Simulation summary

MACE-MPA-0 (machine-learned potential) gives AlRhCo2 in R-3m an elastic constant C44 of 78.67 GPa, a ν (Hill average) of 0.292, a polycrystalline longitudinal sound velocity of 5.944 km/s, a transverse elastic wave velocity in the polycrystal of 3.221 km/s and a Θ_D (elastic) of 460.9 K.

optB88-vdW gives B1 LaS an elastic constant C44 of 17.85 GPa, a ν (Hill average) of 0.312, a polycrystalline longitudinal sound velocity of 4.919 km/s, a transverse elastic wave velocity in the polycrystal of 2.572 km/s and a Θ_D (elastic) of 290.6 K. When it is measured, the Debye temperature is 276 K (NaCl type, calorimetric, from specific heat at helium temperatures).

DFT (LDA) predicts that rhombohedral Sb₂Se₃ in R-3m has an elastic constant C44 of 37.84 GPa and a ν (Hill average) of 0.249.

MACE-MPA-0 (machine-learned potential) predicts that tetragonal ScAsO₄ in I4₁/a has an elastic constant C44 of 37.43 GPa, a ν (Hill average) of 0.334, a polycrystalline longitudinal sound velocity of 7.003 km/s, a transverse elastic wave velocity in the polycrystal of 3.497 km/s and a Θ_D (elastic) of 528.2 K.

MACE-MPA-0 (machine-learned potential) predicts that rhombohedral lithium niobium bismuth oxide (Li₂NbBiO₆) in R3 has an elastic constant C44 of 17.88 GPa, a ν (Hill average) of 0.328, a polycrystalline longitudinal sound velocity of 4.554 km/s, a transverse elastic wave velocity in the polycrystal of 2.307 km/s and a Θ_D (elastic) of 332.2 K.

DFT-r2SCAN predicts that CsCl-type ScCd has an elastic constant C44 of 63.08 GPa, a ν (Hill average) of 0.283, a polycrystalline longitudinal sound velocity of 4.529 km/s, a transverse elastic wave velocity in the polycrystal of 2.491 km/s and a Θ_D (elastic) of 295.5 K.

PET-OMAD-S (machine-learned potential) predicts that hexagonal K₂Be₂AsBi in P-6m2 has an elastic constant C44 of 15.01 GPa.

DFT-PBE gives simple cubic Bi (under an applied pressure of 0.5 GPa) an elastic constant C44 of 5.06 GPa.

SevenNet-l3i5 (machine-learned potential) gives tetragonal intermetallic FeCo₂Ni in P4/mmm an elastic constant C44 of 160.3 GPa, a ν (Hill average) of 0.380, a polycrystalline longitudinal sound velocity of 8.169 km/s, a transverse elastic wave velocity in the polycrystal of 3.600 km/s and a Θ_D (elastic) of 555.4 K.

PET-MAD-S 1.6 (machine-learned potential) gives hcp Pd in P6₃/mmc an elastic constant C44 of 34.91 GPa, a ν (Hill average) of 0.395, a polycrystalline longitudinal sound velocity of 4.327 km/s, a transverse elastic wave velocity in the polycrystal of 1.805 km/s and a Θ_D (elastic) of 246.4 K. In the lab, Pd (Fm-3m) shows a longitudinal speed of sound of 4.68 km/s (polycrystal) and a Debye temperature of 275 K. In the lab, Pd (fcc, Fm-3m) shows a Poisson's ratio of 0.39 (298 K, annealed) and a transverse speed of sound of 1900 m/s.

SevenNet-0 (machine-learned potential) predicts that rhombohedral lead cadmium telluride (PbCd₃Te₄) in R3m has an elastic constant C44 of 5.51 GPa, a ν (Hill average) of 0.389, a polycrystalline longitudinal sound velocity of 2.719 km/s, a transverse elastic wave velocity in the polycrystal of 1.159 km/s and a Θ_D (elastic) of 115.2 K.

SevenNet-l3i5 (machine-learned potential) predicts that MnPt2Ni9 in P-3m1 has an elastic constant C44 of 56.12 GPa, a ν (Hill average) of 0.339, a polycrystalline longitudinal sound velocity of 5.038 km/s, a transverse elastic wave velocity in the polycrystal of 2.487 km/s and a Θ_D (elastic) of 365.6 K.

MACE-MPA-0 (machine-learned potential) gives tetragonal thorium indium hydride (Th₂InH₄) in I4/mcm (same cell size and shape as Th₂AlH₄) an elastic constant C44 of 62.82 GPa, a ν (Hill average) of 0.283, a polycrystalline longitudinal sound velocity of 4.459 km/s, a transverse elastic wave velocity in the polycrystal of 2.452 km/s and a Θ_D (elastic) of 341.5 K.

DFT (LDA) gives rock-salt ScS in Fm-3m an elastic constant C44 of 39.31 GPa.

MACE-MPA-0 (machine-learned potential) gives trigonal yttrium scandium nitride (YScN₂) in P3m1 an elastic constant C44 of 141.1 GPa, a ν (Hill average) of 0.196, a polycrystalline longitudinal sound velocity of 8.562 km/s, a transverse elastic wave velocity in the polycrystal of 5.266 km/s and a Θ_D (elastic) of 732.7 K.

PET-OMat-S (machine-learned potential) predicts that trigonal lithium indium hydride (LiIn₂H₆) in P321 has an elastic constant C44 of 21.64 GPa, a ν (Hill average) of 0.359, a polycrystalline longitudinal sound velocity of 3.361 km/s, a transverse elastic wave velocity in the polycrystal of 1.574 km/s and a Θ_D (elastic) of 230.5 K.

MACE-MPA-0 (machine-learned potential) predicts that hexagonal HfNb₃C₂N₂ in P-6m2 (same cell size and shape as TiNb₃C₂N₂) has an elastic constant C44 of 167.1 GPa.

MACE-MPA-0 (machine-learned potential) gives tetragonal ordered PdSi₀.₂₅Ge₀.₇₅ in I4mm an elastic constant C44 of 44.23 GPa, a ν (Hill average) of 0.364, a polycrystalline longitudinal sound velocity of 4.165 km/s, a transverse elastic wave velocity in the polycrystal of 1.925 km/s and a Θ_D (elastic) of 258.9 K.

PET-OMat-S+D3(BJ) (machine-learned potential) gives trigonal magnesium tin nitride (MgSnN₂) in P3m1 an elastic constant C44 of 49.96 GPa.

PET-OMat-S (machine-learned potential) gives NiAs-type PtBi in P6₃/mmc an elastic constant C44 of 27.05 GPa, a ν (Hill average) of 0.370, a polycrystalline longitudinal sound velocity of 3.223 km/s, a transverse elastic wave velocity in the polycrystal of 1.462 km/s and a Θ_D (elastic) of 171.1 K. In the lab, PtBi (P63/mmc) shows a Debye temperature of 157.6 K (single crystal, calorimetric, T^3 term of the low-temperature heat capacity in 0.1 T).

DFT-PBE predicts that wurtzite InSb has an elastic constant C44 of 15.43 GPa, a ν (Hill average) of 0.281, a Vickers hardness predicted by an empirical model of 2.825 GPa, a polycrystalline longitudinal sound velocity of 3.378 km/s, a transverse elastic wave velocity in the polycrystal of 1.865 km/s and a Θ_D (elastic) of 186.5 K. Measurements on InSb (F-43m) find a Poisson's ratio of 0.298 (isotropic average of measured elastic constants), a microindentation hardness of 225 kgf/mm², a longitudinal speed of sound of 3.66 km/s (298 K) and a transverse speed of sound of 1.91 km/s (293 K). Measurements on InSb (zincblende, F-43m) find a Debye temperature of 204 K (250 K, calorimetric, specific heat).

DFT-PBEsol gives cubic intermetallic TaRu₃ in Pm-3m an elastic constant C44 of 189.2 GPa, a ν (Hill average) of 0.298, a polycrystalline longitudinal sound velocity of 5.956 km/s, a transverse elastic wave velocity in the polycrystal of 3.193 km/s and a Θ_D (elastic) of 437.2 K.

PET-OMat-S (machine-learned potential) predicts that tetragonal intermetallic NbNi₂Zn in P4/mmm has an elastic constant C44 of 107.8 GPa, a ν (Hill average) of 0.314, a polycrystalline longitudinal sound velocity of 5.488 km/s, a transverse elastic wave velocity in the polycrystal of 2.859 km/s and a Θ_D (elastic) of 402.8 K.

PET-OMat-S (machine-learned potential) gives trigonal ordered InP₀.₂₅Sb₀.₇₅ in P3m1 an elastic constant C44 of 15.96 GPa.